Calculated properties

At the DFT-LDA level, IrSbTe [P213] shows a calculated smallest direct gap of 1.106 eV.
At the GGA-PBEsol level, CrSn4 [Im-3m] shows a net moment of 0.51 μB/atom.
At the HSE06+D3(BJ) level, Hf2 Nb1 Se2 Te4 [P3m1] shows an elastic constant C33 of 70.83 GPa, an elastic constant C44 of 28.70 GPa and a Poisson's ratio (Hill average) of 0.172.
According to GGA-PBEsol, Zr2RhHg [P4/mmm] has a calculated band gap of 0.00 eV.
According to r²SCAN, SrMoS4 [I41/a] has an energy of formation of -1.15 eV/atom.
At the GGA-PBEsol level, NaAlTe2 [I-42d] shows a static permittivity of 9.1.
According to HSE, Ca1 Cd1 P4 Sn2 [I-4] has a calculated band gap of 1.49 eV.
According to r²SCAN, Ag2 As1 Cu4 P1 S8 [Pm] has a hole mass (harmonic mean over directions) of 0.754 m_e, a highest zone-centre vibration of the computed cell of 479.3 cm⁻¹ and an energy of mixing from AgCu2PS4 and AgCu2AsS4 in the Pmn21 structure of 1.732 meV/atom.
Experiment gives InSb (F-43m) a volume of 33.85 Å³/atom (diffraction). According to GGA-PBEsol, InSb (indium antimonide) [P2_1/m] has a volume of 27.0 Å³/atom.
At the vdW-DF3-opt2 level, ordered Cd0.5Hg0.5S0.75Se0.25 [Amm2] (remark: doubtful: it includes the strain energy of another functional's geometry) shows an energy of formation of -0.44 eV/atom.
At the GGA-PBEsol level, Ga2 N1 P1 [P4/mmm] ((001) biaxial strain, ε = -2.4%) shows a calculated band gap of 0.00 eV.
According to PET-OMat-S (machine-learned potential), Al1 Mg2 Na1 S4 [I-42m] (under biaxial strain of +2.4% in the (100) plane, other dimensions fixed) has an energy relative to the unstrained cell of 8.222 meV/atom and a mean in-plane stress, positive in tension of 2.258 GPa.
As measured, unstrained LiGaS2 (Pna21) has a band gap of 4.15 eV. At the QSGW level, LiGaS2 (lithium thiogallate) [I-42d] (lattice fixed to that of LiInS2) shows a calculated band gap of 4.81 eV.
According to r²SCAN, As1 Pd1 Sr1 [Cmcm] (remark: doubtful) has a density of states within about 0.4 eV of the Fermi level of 0.559 states/eV per atom.
According to PBEsol+SOC, Co1 Fe2 Ni2 Pt1 [P4mm] ((110) biaxial strain, ε = -2.4%) has a net moment of 1.43 μB/atom.
At the r²SCAN level, NaGaSnO4 [I-4] shows an energy of formation of -1.84 eV/atom.
According to GGA-PBEsol, In1 Mg2 N4 Sb1 [Pmn2_1] has a shear modulus (Hill average) of 59.07 GPa, a Young's modulus (Hill average) of 153.3 GPa, a Poisson's ratio (Hill average) of 0.297, a longitudinal speed of sound in a polycrystal of 6.344 km/s, a transverse speed of sound in a polycrystal of 3.408 km/s and an elastic Debye temperature of 470.9 K.
According to r2SCAN+rVV10, Ge3 S4 Te2 [P-3m1] (lattice fixed to that of Hf3S4Te2) has a density of states within about 0.2 eV of the Fermi level of 0.378 states/eV per atom.
At the DFT-LDA level, Au1 Bi1 Cs1 Rb1 [Ama2] shows a calculated smallest direct gap of 0.988 eV.
At the r²SCAN level, Br5 Fr2 Mo1 O1 [I4mm] (lattice fixed to that of Fr2MoOCl5) (remark: without LO-TO splitting) shows a top optical phonon of 969 cm-1.
At the r²SCAN level, Al3 Ru4 Si1 [Pmmm] shows an energy of formation of -0.75 eV/atom.
According to SevenNet-l3i5 (machine-learned potential), As1 Bi2 Mg4 O12 P1 [Amm2] has a highest zone-centre vibration of the computed cell of 1049 cm⁻¹.
At the r²SCAN level, MoNi3 [Pmmn] shows a density of states within about 0.2 eV of the Fermi level of 0.734 states/eV per atom.
According to GGA-PBEsol, Hg1 La2 Pt2 [Immm] (remark: without LO-TO splitting) has a top optical phonon of 145 cm-1.